Calculated properties

| Crystal | Space group | Case | Method | Volume [Å³/atom] | experiment |
|---|---|---|---|---|---|
| CoSn6IrF6 | R-3 | - | r2SCAN+rVV10 | 17.9 | - |
| SrLa2Nb2WO12 | I4_1/a | - | DFT-r2SCAN | 14.3 | - |
| V3Cr3Ge2 | Ia-3d | - | DFT-r2SCAN | 12.6 | - |
| Na2O2 | P-62m | - | DFT-r2SCAN | 12.1 | volume = 12.48 Å³/atom (diffraction) |
| ScInTe3 | Cmc2_1 | - | r2SCAN+rVV10 | 33.0 | - |
| Rb7BaHfNb7O24 | R3m | - | DFT-r2SCAN | 13.8 | - |
| ScNb2CN2 | P-3m1 | - | DFT-r2SCAN | 11.1 | - |
| Al2Zr3O6(BO3)2 | R-3 | - | DFT-r2SCAN | 10.4 | - |
| DyNiGa4 | Cmcm | - | DFT-r2SCAN | 16.7 | - |
| infinite-layer LaPdO2 | - | - | DFT-r2SCAN | 14.3 | - |
| CaIn2Se2 | R-3m | - | r2SCAN+rVV10 | 27.3 | - |
| LiSbS2 | R-3m | - | DFT-r2SCAN | 20.4 | - |
| Hf7TiO16 | F-43m | - | DFT-PBEsol | 10.8 | - |
| Cs2HgSiTe4 | C2/c | - | r2SCAN+rVV10 | 40.9 | - |
| RbNaMgSb | P4/nmm | - | DFT-r2SCAN | 35.9 | - |
| Cs4NbInP4 | I222 | - | DFT-HSE06 | 36.4 | - |
| MgO | P6_3/mmc | - | DFT-r2SCAN | 9.3 | MgO (Fm-3m): volume = 9.31 Å³/atom (296 K, diffraction) |
| Ca2Pd3O8 | C2/m | NSP calculation | r2SCAN+rVV10 | 12.6 | - |
| BaHfGeO5 | C2/c | - | DFT-r2SCAN | 14.9 | - |
| BaSb2B2O7 | R32 | - | r2SCAN+rVV10 | 13.6 | - |
| LaMoO4 | C2/c | - | r2SCAN+U | 13.8 | - |
| Cu2FeInSe4 | P-4m2 | - | DFT-r2SCAN | 22.8 | - |
| NaAl4W3Re4O27 | P2_1 | - | DFT-r2SCAN | 12.9 | - |
| spinel ZnSc2S4 | - | - | DFT-r2SCAN | 20.6 | - |